At the HSE06 level, tetragonal ScCuS₂ (I-42d, No. 122) (+2.25% shear strain between [001] and [110]) shows a calculated Eg^dir of 2.447 eV. Experiment gives unstrained ScCuS2 (P3m1) a smallest direct gap of 2.3 eV (optical absorption).
According to PBEsol, Mg2AgAlSe4 (I-42m) (+2.4% biaxial strain in the (001) plane, other dimensions held) has a calculated Eg^dir of 1.550 eV.
At the AM05 level, orthorhombic Mo₂AsP (Pmc2₁, No. 26) shows a calculated band gap of 0.00 eV.
At the vdW-DF2 level, orthorhombic Al₂In₂NP₃ (Amm2, No. 38) (-4.5% biaxial strain in the (001) plane) (remark: without LO-TO splitting) shows a highest phonon wavenumber at q = 0 (without LO–TO splitting) of 564 cm-1.
According to MACE-MPA-0 (machine-learned potential), monoclinic CdZn₃Pd₃Ba₃Si₂ (Cm, No. 8) has a bulk elastic modulus of 41 GPa.
According to HISS, rhombohedral Al₂In₃P₃As₂ (R3m, No. 160) has a calculated band gap of 1.93 eV.
According to LDA, tetragonal MoCs₂F₅ (P4/mmm, No. 123) (remark: not the ground state; doubtful) has a mh* (harmonic average over directions) of 2.634 m₀.
According to r2SCAN, monoclinic Al₂In₂NAs₃ (Cm, No. 8) has an average volume per atom of 21.6 Å3/atom.